Calculated properties

[rSCAN] InGaTe2, two-dimensional crystal: effective mass of electrons = 0.30 m₀
[CHGNet 0.3.0 (machine-learned potential)] rutile VO2 (space group P42/mnm), +1.5% shear strain between [001] and [110] (remark: doubtful: it relaxed to a cell whose proportions differ from the given one's by over 8%): strain-induced change in total energy = 0.396 meV/atom, σ_shear = 0.864 GPa
[r²SCAN] InBi (space group Pmmn): atomic volume = 30 Å3/atom; vs experiment: InBi (P4/nmm): volume 29.88 Å³/atom (diffraction)
[vdW-DF-cx] Cu2CN2 (space group I4/mmm): c44 = 9.15 GPa